platinum(IV) selenide, two-dimensional (2D) nanosheet, uniaxial strain ε<sub>yy</sub> = +4%, y in-plane and ⊥ shortest lattice vector / DFT-PBEsol / mean distance to the nearest neighbour 2.502 Å / height between the outermost atoms 2.534 Å / shortest distance from Pt to its first shell of neighbours 2.502 Å / longest distance from Pt to its first shell of neighbours 2.529 Å / transverse strain in the plane -1.081 %
SrInPb in Pnma, no. 62 / r2SCAN+D3(BJ) (remark: doubtful: it includes the strain energy of another functional's geometry) / formation energy -0.5 eV per atom
RuNbO4 in I-4m2 / RPBE (remark: doubtful) / spin polarisation near the Fermi level -38.34 % / largest spin moment on one atom 0.294 μB
ordered Zr<sub>0.5</sub>Ti<sub>0.5</sub>O<sub>2</sub> in I-4m2, no. 119 / DFT-HSE06 / calculated smallest direct gap 4.075 eV [measured: Zr0.5Ti0.5O2 (alloy, Pbcn): band gap 3.65 eV (diffuse reflectance at room temperature)]
ordered Ti<sub>0.5</sub>Hf<sub>0.5</sub>WSi<sub>2</sub> in Pmm2, no. 25, under biaxial strain of +2.4% in the (001) plane / DFT (LDA) / longest distance from Hf to its first shell of neighbours 3.040 Å / strain normal to the (001) plane -2.247 %
ordered BaZr<sub>0.5</sub>Ti<sub>0.5</sub>O<sub>3</sub> in Fm-3m, no. 225, -0.5% [110] uniaxial strain / AM05 / mean electron effective mass 0.57 electron masses
CuGaAsBr in I212121 / DFT-PBE / lattice constant a 5.818 Å / lattice constant b 5.942 Å / lattice constant c 11.38 Å / density 4.863 g/cm³ / mean distance to the nearest neighbour 2.436 Å / shortest distance from As to its first shell of neighbours 2.352 Å
MnNi<sub>2</sub>In in Fm-3m, no. 225 / DFT-PBE / formation energy -0.1 eV per atom [measured: formation enthalpy -98 kJ/mol (give or take 0.021, by direct reaction calorimetry)]
Ti<sub>2</sub>CO<sub>2</sub> in I4/mmm, no. 139 / DFT-r2SCAN (remark: doubtful: it includes the strain energy of another functional's geometry) / formation energy -1.4 eV per atom
AgCo<sub>2</sub>Ni in Pmm2, no. 25, at the lattice parameters of RhCo<sub>2</sub>Ni / vdW-DF-C09 / density of states within about 0.2 eV of the Fermi level 1.123 states/eV per atom / mean Fermi velocity 2.394 10⁵ m/s / spin polarisation near the Fermi level -70.79 % / largest spin moment on one atom 1.599 μB
ordered InP<sub>0.375</sub>As<sub>0.625</sub> in P2, no. 3 / MACE-MPA-0+D3(BJ) (machine-learned potential) / volume 28 Å³ per atom
LaYCo<sub>6</sub>Sn<sub>4</sub> in P6/mmm, no. 191 / PET-OMat-S (machine-learned potential) (remark: without LO-TO splitting) / highest zone-center phonon frequency 281 cm⁻¹
CdSnP2 in P-4m2, at 2 GPa / DFT (LDA) / calculated band gap 0.0 eV [measured: CdSnP2 (chalcopyrite, I-42d) at ambient pressure: band gap 1.17 eV (direct, lowest interband transition A)]
Si<sub>2</sub>GeO<sub>6</sub> in C222, no. 21, under 2.5 GPa / rigid-ion Morse (force field) / volume 15 Å³ per atom
ordered Ge<sub>0.125</sub>Si<sub>0.875</sub> in P-43m, no. 215, under biaxial strain of -2.4% in the (001) plane / GFN1-xTB (tight binding) (remark: without LO-TO splitting) / highest zone-center phonon frequency 463 cm⁻¹
ScGaO<sub>3</sub> in Cm, no. 8 / SevenNet-l3i5 (machine-learned potential) / formation energy -2.6 eV per atom
K<sub>4</sub>ZnAsP in R3m, no. 160, -1.5% [11-20] uniaxial strain / DFT-r2SCAN / mean transverse strain 0.327 %
alpha-platinic oxide in P-3m1, no. 164, +3.6% (0001) biaxial strain, out-of-plane dimension fixed / DFT (LDA) (remark: without LO-TO splitting) / highest zone-center phonon frequency 535 cm⁻¹ [measured: unstrained PtO2 (α, P-3m1): highest zone-centre phonon 560 cm⁻¹ (Eg, highest of Raman-active modes only, Raman scattering)]
nickel monoselenide in P4<sub>2</sub>/mmc, no. 131, -1.5% [001] uniaxial strain / PET-OMat-S (machine-learned potential) / lowest optical phonon at the zone centre (negative if imaginary) 129.5 cm⁻¹
La<sub>2</sub>YAl<sub>3</sub>O<sub>9</sub> in Cmmm, no. 65 / SevenNet-0 (machine-learned potential) (remark: without LO-TO splitting) / highest zone-center phonon frequency 760 cm⁻¹
AlB<sub>5</sub>N<sub>6</sub> in P-6m2, no. 187 / r2SCAN+D3(BJ) / calculated smallest direct gap 3.205 eV
magnesium silicon nitride in R3m, no. 160, under biaxial strain of +1.5% in the (0001) plane / rSCAN (remark: doubtful) / hole mass (harmonic mean over directions) 0.964 m_e
L21 Ni<sub>2</sub>MnGa / PET-OMat-S (machine-learned potential) / lowest optical phonon at the zone centre (negative if imaginary) 159.4 cm⁻¹
Li<sub>4</sub>CaB<sub>2</sub>O<sub>6</sub> in Pnnm, no. 58, under biaxial strain of -1.5% in the (100) plane / DFT-PBE / lattice constant a 8.258 Å / lattice constant b 9.179 Å / lattice constant c 3.453 Å / density 2.353 g/cm³ / mean distance to the nearest neighbour 1.633 Å / shortest distance from Ca to its first shell of neighbours 2.328 Å [measured: Li4CaB2O6 (Pnnm): a = 8.095 Å (powder, diffraction, on the paper's own axes)]
titanium disulphide in P-3m1, no. 164 / PBE+D3(BJ) / bulk modulus 46 GPa [measured: bulk modulus 45.9 GPa]
CdMnTe2 in Pmn21 / DFT (LDA) (remark: not the ground state) / formation energy -0.1 eV per atom
GeSiO4 in Cmmm, at 6 GPa / PBE+D3 / calculated band gap 3.4 eV
dimagnesium plumbide in Fm-3m, no. 225, -1.5% [001] uniaxial strain / PET-OMat-S (machine-learned potential) / energy relative to the unstrained cell 0.848 meV/atom / uniaxial stress, positive in tension -0.664 GPa
RhPt in R-3m, +2.4% shear strain between [1-100] and [11-20] / PET-OMAD-S (machine-learned potential) (remark: without LO-TO splitting) / highest zone-center phonon frequency 225 cm⁻¹
Au3Hg2 in C2/m / DFT-PBEsol / mean distance from the Hg site to its 12 nearest neighbours 2.973 Å
Sr<sub>3</sub>Zr<sub>2</sub>O<sub>7</sub> in I4/mmm, no. 139 / r2SCAN+rVV10 / formation energy -3.5 eV per atom
boron nitride in Fmm2, no. 42, under biaxial strain of +4.5% in the (010) plane / DFT (LDA) / energy relative to the unstrained cell 110.5 meV/atom / mean in-plane stress, positive in tension 41.30 GPa